compound	symmetry	case	functional	result	experiment
NbW2Mo3	Cmm2	-	DFT (r2SCAN)	lattice constant a 3.177 Å; unit cell dimension b 4.505 Å; c-axis length 13.51 Å; crystallographic density Dx 12.86 g/cm³; average distance from each atom to its closest neighbor 2.728 Å; shortest Mo–neighbor distance in the first coordination shell 2.709 Å	-
RhBi2	P21/c	+3% biaxial strain in the (001) plane	DFT (r2SCAN)	lattice constant a 7.164 Å; unit cell dimension b 7.072 Å; c-axis length 6.947 Å; crystallographic density Dx 11.19 g/cm³; average distance from each atom to its closest neighbor 2.735 Å; shortest Rh–neighbor distance in the first coordination shell 2.708 Å	RhBi2 (monoclinic alpha phase, P21/c): a = 6.924, b = 6.795, c = 6.959 Å (single crystal, single-crystal X-ray diffraction, on the paper's own axes); unstrained RhBi2 (arsenopyrite, P21/c): density = 11.79 g/cm³ (298 K)
chalcopyrite CuGaS2	I-42d, tetragonal	I-42d starting geometry	DFT (PBE)	lattice constant a 5.373 Å; c-axis length 10.64 Å; crystallographic density Dx 4.270 g/cm³; average distance from each atom to its closest neighbor 2.316 Å; minimum distance from Cu to any other atom 2.314 Å	a = 5.34 Å (chalcopyrite, X-ray diffraction), density = 4.37 g/cm³ (gallite, X-ray density)
NiCdO4	Imma, orthorhombic	at 9 GPa	DFT (PBEsol)	lattice constant a 5.119 Å; unit cell dimension b 5.823 Å; c-axis length 9.626 Å; crystallographic density Dx 5.442 g/cm³; average distance from each atom to its closest neighbor 1.732 Å	-
CrTaO4	Cmmm	-2% biaxial strain in the (001) plane	DFT (PBE)	lattice constant a 6.389 Å; unit cell dimension b 6.507 Å; c-axis length 3.113 Å; crystallographic density Dx 7.619 g/cm³; average distance from each atom to its closest neighbor 1.970 Å; shortest Ta–neighbor distance in the first coordination shell 1.960 Å	-
ZrSi3O8	P-4m2	-1.5% biaxial strain in the (001) plane	DFT (PBEsol)	lattice constant a 5.395 Å; c-axis length 8.168 Å; crystallographic density Dx 2.120 g/cm³; average distance from each atom to its closest neighbor 1.641 Å; shortest O–neighbor distance in the first coordination shell 1.612 Å; maximum first-shell O–neighbour separation r_max 1.622 Å	-
ZrWS4	P2/m, monoclinic	at 1.5 GPa	rev-vdW-DF2	lattice constant a 5.702 Å; unit cell dimension b 3.374 Å; c-axis length 5.876 Å; crystallographic density Dx 5.924 g/cm³; average distance from each atom to its closest neighbor 2.457 Å; shortest Zr–neighbor distance in the first coordination shell 2.533 Å	-
defect chalcopyrite CdAl2Se4	I-4	+2.4% biaxial strain in the (001) plane	DFT (PBEsol)	lattice constant a 5.881 Å; c-axis length 10.42 Å; crystallographic density Dx 4.443 g/cm³; average distance from each atom to its closest neighbor 2.443 Å; shortest Se–neighbor distance in the first coordination shell 2.406 Å; maximum first-shell Se–neighbour separation r_max 2.659 Å	unstrained CdAl2Se4 (tetragonal, chalcopyrite type, I-4): a = 5.75 Å, density = 4.54 g/cm³ (calculated from X-ray cell)